{"formula": "CsCdBr3", "sg": "P63/mmc", "lab value": "optical gap = 4.1 eV (experimental value quoted from earlier work)", "xc": "PBE+D3(BJ)", "computed lowest direct bandgap [eV]": 2.938}